Calculated properties

1. Au6Ge5 (space group C2/m): HSE06 density of states within about 0.4 eV of the Fermi level 0.290 states/eV per atom
2. CaMn2Sb2 (space group P-3m1), +3% biaxial strain in the (0001) plane, other dimensions held: LDA (VWN) (remark: not the ground state) density of states within about 0.2 eV of the Fermi level 1.347 states/eV per atom, spin polarisation near the Fermi level -47.02 %, largest spin moment on one atom 3.130 μB; vs experiment: unstrained CaMn2Sb2 (trigonal CaAl2Si2-type, P-3m1): ordered moment 2.8 μB (for Mn, neutron diffraction)
3. IrF4 (iridium tetrafluoride) (space group Fdd2), (100)-plane biaxial strain: -1%: r²SCAN volume 12.6 Å³/atom
4. Mn3N2 (space group I4/mmm), +1% biaxial strain in the (001) plane: r²SCAN (remark: not the ground state) net magnetic moment 1.79 μB/atom
5. In2VF6 (space group C2/m), antiferromagnetic order between adjacent (010) planes: PBEsol volume 16.4 Å³/atom
6. AgIn2F7 (space group R-3m), -2.25% uniaxial strain along [0001]: HSE06 volume 13.4 Å³/atom
7. NiGe3S4 (space group Pmmm): MACE-MPA-0 (machine-learned potential) lowest optical phonon at the zone centre (negative if imaginary) -136.3 cm⁻¹
8. Cu8InSn2 (space group C2/m): rev-vdW-DF2 (remark: doubtful: it includes the strain energy of another functional's geometry) formation energy 0.07 eV/atom
9. BaMoO4 (barium molybdate) (space group I41/a), under an applied pressure of 16 GPa: TASK (remark: doubtful) mean electron effective mass 2.33 m_e
10. Li6UO6 (hexalithium uranate) (space group R-3m), (0001)-plane biaxial strain: +3%: r²SCAN (remark: without LO-TO splitting) highest zone-center phonon frequency 700 cm-1
11. Ti4AuAsN2 (space group P-6m2): MS1 formation energy -1.24 eV/atom
12. WTe2 (space group P-6m2), -1% biaxial strain in the (0001) plane: LDA theoretical smallest direct gap 1.097 eV
13. Mg4Pb3S6Se (space group R3m): SevenNet-0 (machine-learned potential) formation energy -0.95 eV/atom
14. CoPtNi2Si4 (space group I4mm): PBEsol formation energy -0.42 eV/atom
15. Zn2SnMg2Se5 (space group I4mm): r²SCAN+rVV10 density of states within about 0.2 eV of the Fermi level 0.151 states/eV per atom
16. Ag2CuNTe4 (space group P-421m): OFR2 (remark: doubtful: it includes the strain energy of another functional's geometry) energy relative to the I-4 order 5.177 meV/atom
17. Pb2LaTaO6 (space group R-3): vdW-DF-C09 (remark: doubtful) hole mass (harmonic mean over directions) 0.724 m_e
18. InAlTe2 (space group I-42d): HSE06 volume 34.2 Å³/atom
19. LaAlTiO5 (space group C2/c): PBEsol theoretical band gap 3.47 eV
20. In2Zr2Se3S3 (space group Pm): PBEsol lowest optical phonon at the zone centre (negative if imaginary) 49.28 cm⁻¹
21. YPd2Sn2 (space group I4/mmm): r²SCAN formation energy -0.70 eV/atom
22. Zr2HfRh3 (space group Immm): PET-OMat-S (machine-learned potential) bulk modulus 166 GPa
23. Ga6As3Sb2Bi (space group C2/m): SevenNet-0 (machine-learned potential) formation energy -0.04 eV/atom
24. CaCdPH (space group P63mc), +2% biaxial strain in the (0001) plane, other dimensions held: PBEsol energy relative to the unstrained cell 6.385 meV/atom, mean in-plane stress, positive in tension 2.763 GPa
25. MoAs2 (molybdenum diarsenide) (space group Cmc21), under an applied pressure of 3 GPa: rMS-RPBEl density of states within about 0.2 eV of the Fermi level 0.170 states/eV per atom
26. Zn4Si3GeO12 (space group P-1), under an applied pressure of 2.5 GPa: DSH theoretical band gap 6.61 eV
27. Co6TiSi4 (space group P-6m2), under an applied pressure of 4 GPa: PBEsol density of states within about 0.4 eV of the Fermi level 0.739 states/eV per atom
28. Fr2AgF6 (space group Fm-3m): r²SCAN (remark: doubtful: the average over energy may be far from the value at the Fermi level itself, and can even change the other way) density of states within about 0.2 eV of the Fermi level 1.141 states/eV per atom
29. ZrNiAs (space group Cmcm): rev-vdW-DF2 volume 16.8 Å³/atom
30. GdSc2ZnN (space group P4/mmm): HSE06 density of states within about 0.2 eV of the Fermi level 0.458 states/eV per atom, spin polarisation near the Fermi level -33.20 %, largest spin moment on one atom 7.033 μB
31. Ti2Ta2Se7Te (space group Pm), (001)-plane biaxial strain: -2%: LDA density of states within about 0.4 eV of the Fermi level 0.460 states/eV per atom
32. BeMnS2 (space group I-42d), under an applied pressure of 4.5 GPa: WC (remark: doubtful) mean electron effective mass 2.53 m_e